First-principles data

- C14N2H6SeS (P1), at 4.5 GPa: optB88-vdW calculated band gap 1.35 eV
- Ni3Fe (I4/mmm, tetragonal), lattice parameters set to Ni3Sn values: DFT (r2SCAN) density of states within about 0.2 eV of the Fermi level 0.928 states/eV per atom, mean Fermi velocity 2.727 10⁵ m/s, spin polarisation near the Fermi level -67.92 %, largest spin moment on one atom 3.309 μB; vs measured: unstrained Ni3Fe (Cu3Au type, Pm-3m): ordered moment 2.99 μB (for Fe, ordered state)
- Sb2Se2Te (R3m, rhombohedral), [11-20]–[1-100] shear strain: +0.75%: B1WC calculated smallest direct gap 0.858 eV
- HfTiPd2Ni2Al2 (Pmn2_1, orthorhombic), (001) in-plane biaxial strain of +1%: PET-MAD-S 1.6 (machine-learned potential) energy relative to the unstrained cell 0.787 meV/atom, mean in-plane stress, positive in tension 0.805 GPa
- MoRuCo2 (I4/mmm, tetragonal): SevenNet-0 (machine-learned potential) (remark: doubtful: it relaxed to a cell whose proportions differ from the given one's by over 8%) elastic constant C44 99.25 GPa, Poisson's ratio (Hill average) 0.408, longitudinal speed of sound in a polycrystal 5.789 km/s, transverse speed of sound in a polycrystal 2.277 km/s, elastic Debye temperature 330.4 K
- CaZn2As2 (P4/nmm, tetragonal): vdW-DF3-opt2 volume 20.4 Å³ per atom; vs measured: CaZn2As2 (P-3m1): volume 21.03 Å³/atom (diffraction)
- ZrPt3Se6Te2 (P3m1, trigonal): SCAN+rVV10 density of states within about 0.4 eV of the Fermi level 0.244 states/eV per atom
- Sb2S2Se (R-3m, rhombohedral): HSE06+D3(BJ) electron effective mass 0.19 electron masses
- HfTi2VO8 (C222, orthorhombic), biaxially strained by +1.6% in the (100) plane, cell otherwise fixed: hybrid DFT (HSE06) calculated band gap 2.54 eV
- V2PdCu (P4/mmm): PET-OMat-S (machine-learned potential) elastic constant C44 106.7 GPa, Poisson's ratio (Hill average) 0.328
- Ti2In3 (P4/m, tetragonal): MACE-MPA-0 (machine-learned potential) shear modulus (Hill average) 42.72 GPa, Young's modulus (Hill average) 110.2 GPa, elastic constant C11 135.2 GPa, elastic constant C12 56.07 GPa, elastic constant C13 69.62 GPa, elastic constant C33 128.9 GPa
- CaZrO3 (calcium zirconate) (R-3c, rhombohedral): RPA@r2SCAN formation energy -3.54 eV per atom; vs measured: CaZrO3 (Pnma): formation enthalpy -1776 kJ/mol (powder, 298.15 K, hydrofluoric acid solution calorimetry)